Simulation summary

tetragonal NaBeAs (P4/nmm) by DD-r2SCANH with spin-orbit coupling → theoretical E_gap 2.27 eV
SrCuSb2 (P4/nmm) by DFT-r2SCAN → formation energy -0.59 eV/atom
trigonal CuScS2 (P3m1) by DFT-HSE06 → theoretical lowest direct bandgap 2.69 eV [lab value: smallest direct gap = 2.3 eV (optical absorption)]
monoclinic KAgCrF6 (P2/m) by r2SCAN+U → theoretical E_gap 0.27 eV
monoclinic Ta6Ni7Ir2Pt5 (C2/m) by DFT-r2SCAN → elastic shear modulus 96 GPa, tensile modulus 256 GPa
tetragonal Na2Sc2As2O (I4/mmm) by r2SCAN+rVV10 → cell volume per atom 19.7 Å³/atom
monoclinic Ni4SnGe2Si (Pm) by DFT-r2SCAN → ρ_calc 7.89 g/cc, energy relative to competing phases 86 meV/atom, energy of cohesion 4.53 eV/atom, total DOS at the Fermi energy 0.33 per eV per atom
monoclinic ZnMoCl4 (C2/m) by r2SCAN+U+rVV10 → max. atomic moment 2.55 μB, net magnetization 0.00 T, energy of the lowest non-ferromagnetic order relative to the ferromagnetic state -520 meV per magnetic atom
hexagonal Zr6FeGa2 (P-62m) by DFT-PBE → ρ_calc 6.89 g/cc, energy relative to competing phases -12 meV/atom, energy of cohesion 5.64 eV/atom, total DOS at the Fermi energy 1.14 per eV per atom
LiVSi2O6 (C2/c) by DFT-PBE → cell volume per atom 10.7 Å³/atom [lab value: volume = 10.33 Å³/atom (293 K, diffraction)]
rhombohedral CaSiF6 (R-3) by G₀W₀@r2SCAN → theoretical E_g,dir − E_g (G0W0, no excitonic effects) 0.04 eV
orthorhombic Cs2MgPt2Se4 (Fmmm) by HSEsol → cell volume per atom 29.9 Å³/atom